compound & symmetry & case & method & remark & result & observed \\
\hline
AlCo$_{2}$W & Fm$\bar{3}$m, No. 225 & in the TaCo$_{2}$Al lattice & DFT-LDA & - & D(E) averaged from about 0.2 eV below to about 0.2 eV above E$_{F}$ 1.150 states/eV per atom; Fermi velocity averaged over the Fermi surface 2.099 10⁵ m/s; spin polarization near E$_{F}$ -47.81 %; maximum local spin moment 0.691 μ_B & - \\
AlGeS$_{3}$ & P$\bar{3}$1m, No. 162 & - & vdW-DF3-opt2 & - & formation energy per atom -0.78 eV per atom & - \\
SnGe2C3Si2 & P1 & -2.4% biaxial strain in the (001) plane & PET-OMat-S (machine-learned potential) & - & strain energy 13.16 meV/atom; ⟨σ$_{∥}$⟩ (tension positive) -6.229 GPa & - \\
C2H10N2OS3W & P21/c & - & HSE06+D3 & - & cell volume per atom 11.6 A^3/atom & volume 11.75 Å³/atom (293 K, diffraction) \\
GaAlS2 & I4/mcm & - & LAK & - & formation energy per atom -0.89 eV per atom & - \\
Hg$_{3}$STe$_{2}$ & C2, No. 5 & ordered C2 structure with 38% unlike-atom pairs & HSE06 hybrid DFT & - & calculated band-gap energy 1.55 eV & - \\
WSe$_{2}$ & P$\bar{6}$m2, No. 187 & pressurized to 8 GPa & evGW@r²SCAN & - & calculated band-gap energy 1.51 eV & WSe2 (P-6m2): optical gap 1.74 eV (film, 1 layer, 0 K, photoluminescence of the neutral exciton) \\
CaOF & C2/m, No. 12 & biaxially strained by +1.2% in the (001) plane & DFT-LDA & - & effective mass of electrons 1.13 m_0 & - \\
CrW$_{3}$O$_{12}$ & Cm, No. 8 & pressurized to 20 GPa & rev-vdW-DF2 & doubtful & orientationally averaged effective hole mass (harmonic average) 1.524 m_0 & - \\
Cu$_{3}$Ag$_{3}$Co$_{2}$ & Amm2, No. 38 & shear strain of +4.5% between the [010] and [001] directions & HSE06 hybrid DFT & - & net magnetic moment μ 0.53 μ_B/atom & - \\
ZrPd$_{3}$SSe$_{4}$ & P3m1, No. 156 & - & DFT-LDA & - & calculated band-gap energy 0.00 eV & - \\
In4Al2N3Sb3 & P3m1 & - & SCAN & - & D(E) averaged from about 0.4 eV below to about 0.4 eV above E$_{F}$ 0.339 states/eV per atom & - \\